Calculated properties

SevenNet-l3i5 (machine-learned potential) predicts that monoclinic BiCu4As3S4 (space group Pm) has a cell volume per atom of 20.9 Å^3/atom.
PBEsol gives cubic Zn2ScAu (space group Fm-3m) a cell volume per atom of 15.5 Å^3/atom.
vdW-DF2 gives tetragonal PbHgTe2 (space group P4/mmm) a cell volume per atom of 37.0 Å^3/atom.
MACE-MPA-0 (machine-learned potential) predicts that orthorhombic MoTiN2 (space group Pmm2) has a cell volume per atom of 9.8 Å^3/atom.
EAM (force field) predicts that monoclinic TaW3 (space group P2/m) has a cell volume per atom of 16.3 Å^3/atom.
r2SCAN+rVV10 predicts that rhombohedral Sn2C3 (space group R3m) has a cell volume per atom of 14.1 Å^3/atom.
MACE-MPA-0 (machine-learned potential) gives tetragonal AlCoBi2O6 (space group P4/mmm) a cell volume per atom of 11.1 Å^3/atom.
vdW-DF2 predicts that orthorhombic Li4Cl3Br (space group Cmmm) (-3% axial strain in the [100] direction) has a cell volume per atom of 18.6 Å^3/atom.
SevenNet-0+D3(BJ) (machine-learned potential) gives tetragonal Ti2PbBaO6 (space group P4mm) a cell volume per atom of 12.7 Å^3/atom.
In experiments on SiO2 (P3221), the volume is 12.55 Å³/atom (diffraction). PBE+D3(BJ) gives tetragonal SiO2 (space group I4/mcm) a cell volume per atom of 12.8 Å^3/atom.
LDA gives trigonal InAuBr4 (space group P3m1) a cell volume per atom of 25.9 Å^3/atom.
MACE-MPA-0 (machine-learned potential) gives rhombohedral Li2SbNbO6 (space group R-3) (-0.75% axial strain in the [0001] direction) a cell volume per atom of 11.0 Å^3/atom.
PET-OMAD-S (machine-learned potential) predicts that hexagonal ZnHgS2 (space group P63mc) has a cell volume per atom of 22.1 Å^3/atom.
LDA gives Ge2SbGaTe5 (space group P3m1) a cell volume per atom of 26.4 Å^3/atom.
Measurements on Li2AuGe (F-43m) find a volume of 14.68 Å³/atom (diffraction). PET-OMat-S (machine-learned potential) predicts that Li2AuGe (space group F-43m) has a cell volume per atom of 15.3 Å^3/atom.
PBE+D3(BJ) gives rhombohedral InBPAs (space group R3m) (under 2.5 GPa) a cell volume per atom of 17.0 Å^3/atom.
In the lab, unstrained VTaO5 (Pnma) shows a volume of 16.19 Å³/atom (diffraction). PBE predicts that monoclinic VTaO5 (space group P21/m) (under biaxial strain of +2% in the (100) plane) has a cell volume per atom of 13.6 Å^3/atom.
PBEsol predicts that orthorhombic NbTa3Ge4 (space group Pmmm) has a cell volume per atom of 17.9 Å^3/atom.
EAM (force field) predicts that L10 PdFe (space group P4/mmm) (under 10 GPa) has a cell volume per atom of 12.7 Å^3/atom.
GFN1-xTB (tight binding) predicts that tetragonal AlGa2As3 (space group I-4m2) has a cell volume per atom of 23.2 Å^3/atom.
Measurements on Co3Ta (Pm-3m) find a volume of 12.36 Å³/atom (diffraction). PBE predicts that L12 Co3Ta (space group Pm-3m) has a cell volume per atom of 12.1 Å^3/atom.
In experiments on unstrained NbN (P-6m2), the volume is 10.44 Å³/atom (diffraction). WC gives WC-type NbN (space group P-6m2) (-1% axial strain in the [0001] direction) a cell volume per atom of 10.7 Å^3/atom.
rev-vdW-DF2 gives tetragonal ZnSnO2 (space group P4/nmm) a cell volume per atom of 17.1 Å^3/atom.
PBE predicts that cubic MnLa3Br3 (space group Pm-3m) (ferromagnetic (111) sheets with alternating magnetization) has a cell volume per atom of 32.4 Å^3/atom.